DFT results

Compound & Symmetry & Case & experiment & Functional & Remark & Highest-frequency Γ mode without LO–TO splitting [1/cm] \\
\hline
CuPt-ordered In2PAs & - & -1% axial strain in the [0001] direction & - & GFN1-xTB (tight binding) & without LO-TO splitting & 328 \\
InAlSe3 & R-3 & - & - & GGA-PBEsol & without LO-TO splitting & 308 \\
NaAuSe & P4/nmm & - & - & PET-OMat-S (machine-learned potential) & without LO-TO splitting & 158 \\
CoSe & P6_3/mmc & - & - & PET-OMat-S (machine-learned potential) & without LO-TO splitting & 224 \\
PbHfSi3O9 & P-6c2 & - & - & MACE-MPA-0 (machine-learned potential) & without LO-TO splitting & 1051 \\
HfS2 & - & sheet, +0.75% uniaxial strain in its plane, at right angles to a shortest lattice vector & - & MACE-MPA-0 (machine-learned potential) & without LO-TO splitting & 323 \\
WMoSe4 & - & sheet, +0.75% uniaxial strain in its plane, at right angles to a shortest lattice vector & - & GFN1-xTB (tight binding) & without LO-TO splitting & 307 \\
Cs2ClBr & P4/mmm & (001) in-plane biaxial strain of +1.5% & - & GGA-PBEsol & without LO-TO splitting & 87 \\
InGaN2 & P-4m2 & +4.5% axial strain in the [001] direction & - & SevenNet-l3i5 (machine-learned potential) & without LO-TO splitting & 591 \\
Fe2Co5Pd3 & P3m1 & - & - & EAM (force field) & without LO-TO splitting & 302 \\
B2 ScPt & Pm-3m & - & - & r²SCAN & without LO-TO splitting & 163 \\
Sn2CoTaO6 & Fm-3m & - & - & SevenNet-l3i5 (machine-learned potential) & without LO-TO splitting & 732 \\
RbF & Pm-3m & - & RbF (Fm-3m): highest zone-centre phonon = 156 cm⁻¹ (far-infrared reflection) & GGA-PBE & without LO-TO splitting & 100 \\
TaTe2 & R-3m & -1.5% axial strain in the [11-20] direction & - & PBE+D3(BJ) & without LO-TO splitting & 222 \\
CoZn & P-6m2 & (0001) in-plane biaxial strain of +2.25% & - & CHGNet 0.3.0 (machine-learned potential) & without LO-TO splitting & 264 \\
KNaI2 & R-3m & (0001) in-plane biaxial strain of -1.5% & - & GGA-PBEsol & without LO-TO splitting & 155 \\